Computed values

Hg2CdSTe2 (space group Imm2), on the lattice of Hg2ZnSTe2
functional: PBEsol
average nearest-neighbor distance: 2.627 angstrom
mean distance d_avg of the 4 nearest atoms from the Cd site: 2.620 angstrom

TiMo3N4 (space group P-6m2)
functional: PBEsol
ΔHf: -0.92 eV per atom

Ga4PAs3 (space group Amm2)
functional: GFN1-xTB (tight binding)
bulk modulus B: 60 GPa

Bi2Te2Se, 2D form, +0.75% in-plane biaxial strain
functional: HSE06@PBE
electron affinity: 4.35 eV

Sc3In2N5 (space group I4/mmm)
functional: PBE
remark: without LO-TO splitting
highest optical phonon frequency at Γ: 608 cm-1

GdAg3Si2 (space group P6/mmm)
functional: PBEsol
density: 8.136 g/cm^3
average nearest-neighbor distance: 2.699 angstrom
lattice parameter a: 5.574 angstrom
length of lattice vector c: 4.073 angstrom
mean distance d_avg of the 18 nearest atoms from the Gd site: 3.374 angstrom

GeSb2Se4 (space group I-4m2), P = 1.5 GPa
functional: r²SCAN
lattice parameter a: 5.651 angstrom
length of lattice vector c: 11.15 angstrom
density: 5.898 g/cm^3
average nearest-neighbor distance: 2.793 angstrom
shortest Se–neighbor distance in the first coordination shell: 2.752 angstrom
distance from selenium to the furthest atom in its first coordination sphere: 2.834 angstrom

W3Mo4 (space group R3m)
functional: PET-OMat-S (machine-learned potential)
remark: without LO-TO splitting
highest optical phonon frequency at Γ: 215 cm-1

Ga3AlN4 (space group P3m1), biaxially strained by -0.5% in the (10-10) plane
functional: HSE06@PBE
calculated direct band gap: 3.691 eV
experimental value: Ga3AlN4 (alloy, P63mc): band gap = 3.95 eV (film, 106 nm, 300 K, spectroscopic ellipsometry)

ZnSnP2 (space group P-4m2)
functional: LDA
atomic volume: 21.6 Å3/atom

Li6S2HI (space group C2), biaxially strained by +3% in the (001) plane
functional: PBE+D3(BJ)
calculated band gap Eg: 3.19 eV

Ge7SeTe6 (space group R3), biaxially strained by -3.6% in the (0001) plane
functional: PET-MAD-S 1.6 (machine-learned potential)
atomic volume: 27.4 Å3/atom

wurtzite CdO (space group P63mc), +2% biaxial strain in the (11-20) plane
functional: PBEsol
remark: without LO-TO splitting
highest optical phonon frequency at Γ: 439 cm-1
experimental value: unstrained CdO (rocksalt, Fm-3m): highest zone-centre phonon = 262 cm⁻¹ (infrared measurements)

beta-GaN
functional: GW (G0W0@PBEsol)
calculated direct band gap: 2.916 eV
experimental value: band gap = 3.23 eV (zincblende, 298 K)

B1 RbCl, +3% equibiaxial strain in (001), other strain components zero
functional: GW (G0W0@PBE)
calculated band gap Eg: 7.58 eV
experimental value: unstrained RbCl (NaCl type, Fm-3m): band gap = 8.2 eV

Ge2S3Se (space group P3m1)
functional: MACE-MPA-0+D3(BJ) (machine-learned potential)
remark: doubtful: the cell is unstable against strain in DFT
polycrystalline shear modulus in the Voigt-Reuss-Hill approximation: 18.35 GPa
polycrystalline Young's modulus (Hill): 47.74 GPa
C11: 135.7 GPa
C12: 56.41 GPa
C13: 10.71 GPa
C33: 33.52 GPa

ZrNbCN (space group P4/mmm), +1.2% biaxial strain in the (001) plane
functional: PBE
N(E) within ~0.2 eV of EF: 0.364 states/eV per atom
average Fermi velocity: 7.823 10⁵ m/s

NbTa (space group Cmmm)
functional: PBE
remark: doubtful: it includes the strain energy of another functional's geometry
ΔHf: 0.01 eV per atom

RuFe2Pd (space group P4/mmm), P = 4 GPa
functional: PBEsol
remark: doubtful
magnetic moment: 0.00 Bohr magnetons per atom

Al3GaS6 (space group R3), [0001] axis strained uniaxially by +2.25%
functional: WC
atomic volume: 17.9 Å3/atom

InSc3Al2N6 (space group P3m1)
functional: PBEsol
atomic volume: 13.1 Å3/atom

Ru3IrO8 (space group C2/m)
functional: PBEsol
atomic volume: 10.4 Å3/atom

Si2GeSn (space group Pmm2), -2.4% biaxial strain in the (001) plane
functional: GFN1-xTB (tight binding)
atomic volume: 24.2 Å3/atom

PdCoGe (space group P63/mmc)
functional: MACE-MPA-0 (machine-learned potential)
remark: not the ground state
ΔHf: -0.12 eV per atom